First-principles data

Q: What does DFT-PBEsol give for AuTa (#123)?
A: The bulk modulus is 219 GPa.

Task: estimate the PBE+D3(BJ) result for Hf$_{2}$ZrVS$_{8}$ (#164).
Answer: energy of formation -1.46 eV/atom

Q: What does rev-vdW-DF2 give for Si$_{5}$C$_{7}$ (#38)?
A: The longest distance from C to its first shell of neighbours is 1.759 Å.

Q: What does DFT-PBEsol give for ordered Sn$_{1.5}$Si$_{1.5}$C (#156)?
A: The density of states within about 0.2 eV of the Fermi level is 0.351 states/eV per atom.

Q: What does DFT-PBE give for Mg$_{4}$Zn$_{3}$O$_{7}$ (#160) (at 2 GPa)?
A: The mean electron mass is 0.32 m_e.

Q: What does PET-OMat-S (machine-learned potential) give for NbWCN (#25) (+4.5% shear strain between [010] and [001])?
A: The energy relative to the unstrained cell is 14.31 meV/atom and the shear stress is 9.457 GPa.

Q: What does DFT-r2SCAN give for TlSe-type TlInTe$_{2}$ (remark: without LO-TO splitting)?
A: The top optical phonon is 186 cm-1.

Q: What does DFT-PBEsol give for Ni$_{3}$Cu$_{3}$Sn$_{2}$ (#160)?
A: The density of states within about 0.2 eV of the Fermi level is 0.480 states/eV per atom.

Task: estimate the PBE+U result for Cs$_{2}$LiCr$_{3}$F$_{12}$ (#166).
Answer: lattice constant a 7.395 Å and lattice constant c 18.22 Å

Task: estimate the rev-vdW-DF2 result for TaMoSe$_{2}$Te$_{2}$ (#156) (+1.6% biaxial strain in the (0001) plane).
Answer: lattice constant a 3.545 Å, lattice constant c 13.41 Å, density 7.847 g/cm³, mean distance to the nearest neighbour 2.653 Å, shortest distance from Mo to its first shell of neighbours 2.583 Å and longest distance from Mo to its first shell of neighbours 2.745 Å

Task: estimate the PET-OMat-S (machine-learned potential) result for Mg$_{6}$S$_{4}$SeTe (#156).
Answer: energy of formation -1.27 eV/atom

Task: estimate the DFT-PBEsol result for C49 HfSi2 (Cmcm).
Answer: energy of formation -0.67 eV/atom

Task: estimate the DFT-PBEsol result for Sr$_{2}$SbNbO$_{6}$ (#123).
Answer: volume 14.6 Å³/atom

Q: What does GFN1-xTB (tight binding) give for NbSSe (P-6m2) (+1.5% uniaxial strain along [0001])?
A: The volume is 16.4 Å³/atom.

Task: estimate the DFT (LDA) result for CuPbSTe (#160).
Answer: volume 23.6 Å³/atom

Task: estimate the DFT-PBE result for Ruddlesden-Popper Ba2PbO4 (I4/mmm) (+3.6% shear strain between [001] and [110]) (remark: without LO-TO splitting).
Answer: top optical phonon 519 cm-1

Task: estimate the DFT (LDA) result for ordered Ba$_{0.5}$Sr$_{0.5}$NbO$_{3}$ (#123) (at 10 GPa).
Answer: calculated band gap 0.00 eV

Q: What does DFT-PBEsol give for Na$_{2}$FBr (#59) (-1.6% biaxial strain in the (100) plane)?
A: The calculated band gap is 3.31 eV.

Task: estimate the PBE+D3(BJ) result for Mo2S3Te (P3m1).
Answer: energy of formation -0.78 eV/atom

Task: estimate the DFT-PBE result for ilmenite MgSnO$_{3}$.
Answer: hole mass (harmonic mean over directions) 1.940 m_e

Task: estimate the DFT (LDA) result for ordered In$_{0.5}$Ga$_{0.5}$S (#123).
Answer: volume 19.3 Å³/atom

Q: What does DFT-PBE give for PdNi$_{2}$In$_{3}$ (#160) (at 4 GPa)?
A: The density of states within about 0.2 eV of the Fermi level is 0.554 states/eV per atom.

Q: What does HSE06@PBE give for Ba$_{2}$ZrSnO$_{6}$ (#123) (at 8 GPa, started as P4/mmm)?
A: The calculated smallest direct gap is 6.077 eV.
Measurements on BaZr0.5Sn0.5O3 (alloy, Pm-3m) at ambient pressure find a band gap of 4.2 eV (UV-vis diffuse reflectance at room temperature).

Task: estimate the PET-OMat-S (machine-learned potential) result for MoSeO$_{4}$ (#10).
Answer: volume 12.0 Å³/atom

Task: estimate the rev-vdW-DF2 result for TiMoTe$_{4}$ (#12) (+1% uniaxial strain along [010]).
Answer: volume 26.1 Å³/atom

Q: What does r2SCANh give for Sc$_{2}$O$_{3}$ (#148) (at 4 GPa)?
A: The calculated band gap is 5.66 eV.
Experimentally, Sc2O3 (cubic, Ia-3) at ambient pressure has a band gap of 6.0 eV.

Task: estimate the DFT-PBEsol result for ZrN (#194) (+3% biaxial strain in the (0001) plane, other dimensions held) (remark: doubtful).
Answer: mean Fermi velocity 4.498 10⁵ m/s

Task: estimate the DFT-PBE result for ordered Sn$_{0.5}$Si$_{0.5}$O$_{2}$ (#166).
Answer: mean electron mass 0.44 m_e

Q: What does optB88-vdW give for ordered HgSe$_{0.8}$Te$_{0.2}$ (#119)?
A: The volume is 32.4 Å³/atom.

Q: What does DFT (LDA) give for Rb2Bi3 (Fmmm)?
A: The density of states within about 0.2 eV of the Fermi level is 0.331 states/eV per atom.

Task: estimate the DFT-r2SCAN result for BiFeO3 (R3c) (no spin) (remark: doubtful: it includes the strain energy of another functional's geometry).
Answer: energy relative to the ferromagnetic start 976.3 meV per Fe atom

Task: estimate the PET-MAD-S 1.6 (machine-learned potential) result for Ge$_{3}$Si$_{3}$C (#8).
Answer: lowest optical phonon at the zone centre (negative if imaginary) 77.48 cm⁻¹